DFT results

tetragonal GaCuHf4(101) (P4/mcc), film thickness 6.1 Å / r2SCAN+SOC / E_vac − EF 3.8 eV
SnCu3, (111)-cut slab, approx. thickness 9 Å, Pt instead of the outermost Sn / PBEsol / E_vac − EF 5.1 eV
hexagonal Pt3Hf5 (P63/mcm), neutral Hf-on-Pt antisite defect (Hf_Pt), 32-site supercell, μ_Pt at the Pt-rich limit / SevenNet-0 (machine-learned potential) / formation energy 4.4 eV
cubic Fe11Si5 (Pm-3m) / PBEsol+DMFT / max. long-lived d moment (PM state) 2.367 μB / instantaneous d-shell moment (maximum over sites) 2.624 μB
tetragonal strontium molybdate(VI), Rh dopant on a Sr site (Rh_Sr), 1-in-4 replacement / r²SCAN / substitutional energy 8.6 eV
cubic triiron aluminide (Fm-3m), Li dopant on a Fe site (Li_Fe) (next to 8 Fe), 1-in-24 replacement / r²SCAN / lattice parameter along the a axis 5.791 Å / average bond length at the dopant site (8 nearest neighbors) 2.466 Å / relative change in mean atomic volume 0.249 %
orthorhombic Mo10WTiTa4 (Cmmm) / PBEsol / density of electronic states g(E) within roughly 0.4 eV on either side of the Fermi level 0.591 states/eV per atom / Voigt–Reuss–Hill shear modulus 105.9 GPa / polycrystalline Young's modulus (Hill) 279.1 GPa / maximum zone-centre vibrational frequency of the computational cell 292.0 cm^-1 / ΔH_mix relative to Ta2TiMo5 (I4/mmm) and Ta2WMo5 (I4/mmm) -5.905 meV/atom / Poisson's ratio (Hill) 0.318
cubic La2CaO4 (Fd-3m), P dopant on an O site (P_O), 1-in-16 replacement / PBEsol / net spin magnetic moment per cell 1 μB / largest on-site spin moment 0.566 μB
BaLa2RuO6 (R-3), Lu substituting for La, 1 in 8 / HSE06 (remark: doubtful: it includes the strain energy of another functional's geometry) / substitutional energy 0.2 eV
tetragonal GaTi5Sb2 (I4/mcm), neutral Sb vacancy (V_Sb), 32-atom host supercell, chemical potentials taken from the elemental phases / LDA (remark: doubtful: it includes the strain energy of another functional's geometry) / formation energy 4.4 eV
orthorhombic TiHfGe4(010) (Amm2), film thickness 5.6 Å / PBEsol (remark: doubtful: the cells may differ in a second way, such as a distortion that only some of them made, so their differences needn't come from the stated change) / γ_surf 1.8 J/m2
CdZn3O4 (Pm), Ag substituting for Cd (site 2 of 2), 1 in 4 / HSE06 (remark: doubtful) / theoretical largest spacing between adjacent energy levels near the Fermi level 0.693 eV [lab value: CdZn3O4 (alloy, P63mc): band gap = 2.46 eV (film, near-band-edge luminescence)]
tetragonal Al5Ni2RhRu2 (P4mm), neutral Ru vacancy (V_Ru) (8-fold site), supercell of 40 atoms / r²SCAN / density of electronic states g(E) within roughly 0.4 eV on either side of the Fermi level 0.379 states/eV per atom
orthorhombic Al2CoHf (Cmcm) / mBEEF / density of electronic states g(E) within roughly 0.2 eV on either side of the Fermi level 0.484 states/eV per atom
monoclinic Ge5Si11 (Cm), neutral Si vacancy (V_Si) (site 3 of 11), 32-site supercell, μ_Ge at the Ge-rich limit / HSE06 (remark: doubtful: it includes the strain energy of another functional's geometry) / formation energy 3.1 eV
monoclinic Hf2Se3Te (Cm), neutral interstitial Cu (Cu_i), 36-atom host supercell, chemical potentials taken from the elemental phases / LDA (remark: doubtful: it includes the strain energy of another functional's geometry) / formation energy 0.8 eV
ZrAuGaSn (Pmmm), Al substituting for Ga, 1 in 8 / HSE06 (remark: doubtful: it includes the strain energy of another functional's geometry) / substitutional energy -0.1 eV
Pt4Ag, (101) film, about 10 Å thick ({531} on the underlying cubic axes) / BEEF-vdW / density of electronic states g(E) within roughly 0.2 eV on either side of the Fermi level 1.533 states/eV per atom
triclinic La6GeP2Te3 (P-1), neutral La vacancy (V_La) (next to 2 Ge, 1 P and 3 Te), 36-atom host supercell, chemical potentials taken from the elemental phases / PBEsol / formation energy 4.3 eV
trigonal Nb2Si3C5 (P3m1), B dopant on a C site (B_C) (site 3 of 5), 1-in-20 replacement / rev-vdW-DF2 (remark: doubtful: it includes the strain energy of another functional's geometry) / substitutional energy 0.8 eV
orthorhombic Sn4PtIrSr2 (Amm2) / HSE06 / atomic volume 25 Å3/atom
tetragonal CuNi3Fe2(110) (P4/mmm), film thickness 3.5 Å / N12 / net spin moment 1.3 μB/atom
tetragonal Zn2CoSc3 (P4/mmm) / SevenNet-0 (machine-learned potential) / single-crystal elastic constant C44 23.39 GPa / Poisson's ratio (Hill) 0.379 / polycrystalline longitudinal elastic wave velocity vl 4.679 km s⁻¹ / polycrystalline transverse sound velocity 2.067 km s⁻¹ / Debye temperature ΘD from the average sound velocity 267.4 K
PtNb2, (101)-cut slab, approx. thickness 12 Å, Hf instead of the outermost Nb / HSE12s / theoretical band gap 0.0 eV
rhombohedral ZnCuPdCa (R3m) / HSE06 / theoretical band gap 0.0 eV
TiVO4 (Pmc21), (110) surface, 10.4 Å film / PBEsol / ionization energy 5.3 eV
rhombohedral Hf4C3(11-20) (R-3m), film thickness 8.2 Å / r²SCAN / average nearest-neighbor distance 2.186 Å / height difference between the highest and lowest nuclei in the film 6.422 Å / shortest interatomic distance 2.096 Å
orthorhombic Ni2MoSi3 (Pmc21), vanadium dopant on a Mo site, 1-in-4 replacement / PET-OMat-S (machine-learned potential) / substitutional energy 0.2 eV
Fe6Co5Ni (P-3m1) / SevenNet-l3i5 (machine-learned potential) / Voigt–Reuss–Hill shear modulus 73.35 GPa / polycrystalline Young's modulus (Hill) 201.3 GPa / single-crystal elastic constant C11 399.1 GPa / single-crystal elastic constant C12 174.9 GPa / single-crystal elastic constant C13 172.5 GPa / single-crystal elastic constant C33 546.6 GPa
SrIrCoSi2 (I-4m2) / r²SCAN / lattice parameter along the a axis 4.031 Å / cell parameter along the c axis 10.63 Å
tetragonal PdRh2(100) (I4/mmm), film thickness 5.4 Å / PBEsol / theoretical band gap 0.0 eV
monoclinic VTa2O6(010) (C2/m), film thickness 7.4 Å / r2SCAN+rVV10 / largest on-site spin moment 2.337 μB